1. magnesium beryllium tin arsenide MgBeSn2As4 (#82): DFT-r2SCAN calculated density 4.770 g cm⁻³, average nearest-neighbor distance 2.415 Å, cell length a 5.809 Å, unit-cell edge length c 11.77 Å, average distance from the Sn site to its 4 nearest neighbors 2.629 Å
2. thallium cobalt chloride TlCoCl3 (#194), -1.6% biaxial strain parallel to (10-10): DFT-PBEsol electronic density of states near the Fermi level (within about 0.2 eV) 0.931 states/eV per atom, DOS spin polarization near EF -81.62 %, maximum spin magnetic moment on a single atom 2.411 μB, strain energy per atom 2.123 meV/atom, ⟨σ∥⟩ (tension positive) -0.903 GPa
3. TiNiSi (P63mc): DFT (LDA) electronic density of states near the Fermi level (within about 0.2 eV) 0.314 states/eV per atom
4. cesium lanthanum telluride CsLaTe2 (#160), uniaxial strain ε = -2.4% along [11-20]: DFT-r2SCAN calculated VBM–CBM gap 1.98 eV
5. magnesium aluminum telluride MgAl2Te4 (#111): DFT-PBEsol (remark: doubtful) harmonic mean of the directional hole effective masses 0.684 m₀
6. NaScBi2O6 (R3), -3% biaxial strain in the (0001) plane: DFT-PBEsol strain energy per atom 17.09 meV/atom, ⟨σ∥⟩ (tension positive) -6.566 GPa
7. LiO (P-62m), at 9 GPa: DFT-PBEsol V/N 7.4 Å3/atom; vs measured: LiO (P63/mmc) at ambient pressure: volume 8.37 Å³/atom (diffraction)
8. MgPt3In2 (P-3m1): rMS-RPBEl calculated VBM–CBM gap 0.00 eV
9. Y-Zn-Al compound YZn2Al (#166): PET-MAD-S 1.6 (machine-learned potential) second-order elastic constant C44 44.76 GPa, Poisson's ratio (Voigt–Reuss–Hill average) 0.234, polycrystalline longitudinal sound velocity 5.164 km/s, isotropic aggregate VS 3.044 km/s, Debye temperature from elastic constants 374.0 K
10. Li6PO5Br (#216): rSCAN calculated smallest direct gap 6.128 eV
11. BiSI (P21/m), on the lattice of BiSBr: r2SCAN+D3(BJ) (remark: without LO-TO splitting) highest Γ-point phonon frequency 268 1/cm; vs measured: BiSI (orthorhombic paraelectric, Pnma): highest zone-centre phonon 285 cm⁻¹ (film, Raman)
12. In4NP2Sb (#156): DFT-PBEsol Debye temperature from elastic constants 236.5 K